Simulation summary

1. Zr6NiBi2 (P-62m): DFT-r2SCAN volume 22.2 Å³/atom
2. α-B (R-3m): r2SCAN+rVV10 density 2.49 g/cm³, energy above competing phases 0 meV/atom, cohesive energy 6.30 eV/atom [expt.: B (phase not stated): cohesive energy 565 kJ/mol (sublimation enthalpy); B (β-rhombohedral, R-3m): density 2340 kg/m³]
3. CaTh3N4 (Cmmm): the RPA on the volume (on r2SCAN's orbitals) volume by the RPA 16.91 Å³ per atom
4. Sc2TeS2 (Immm): diffusion Monte Carlo on cohesion (with LDA's fixed nodes) cohesive energy by diffusion Monte Carlo 5.11 eV per atom
5. Y3AlN2 (P63/mmc), (0001) surface: DFT-r2SCAN surface energy 1.58 J/m2
6. MnRu3(0001) surface (P63/mmc): DFT-r2SCAN surface energy 2.41 J/m2
7. MnCoSi2 (P21), (001) surface, no spin: DFT-PBEsol surface energy 2.43 J/m2
8. NaLiZnTe2 (P3m1): r2SCAN+rVV10 bulk modulus 30 GPa
9. orthorhombic YFeO3 (Pnma): r2SCAN+U density 5.67 g/cm³, energy above competing phases -12 meV/atom [expt.: density 5.667 g/cm³ (perovskite, from unit-cell volume)]
10. HBO2 (P21/c): r2SCAN+rVV10 magnetic moment 0.00 μB/atom
11. K2Ti4O9 (C2/m): DFT-HSE06 volume 13.4 Å³/atom
12. ordered Cs0.5Li0.5Br (P4/nmm): r2SCAN+rVV10 shear modulus 8 GPa, Young's modulus 20 GPa
13. YNiSi (Pnma): DFT-r2SCAN formation energy -0.83 eV/atom
14. Mg3(BO3)2 (Pnnm): r2SCAN+rVV10 volume 9.2 Å³/atom [expt.: volume 9.29 Å³/atom (diffraction)]
15. HfVW (Imma): DFT-r2SCAN magnetic moment 0.00 μB/atom
16. Zn2Fe3CrO8 (R-3m): r2SCAN+U density 5.33 g/cm³, energy above competing phases 0 meV/atom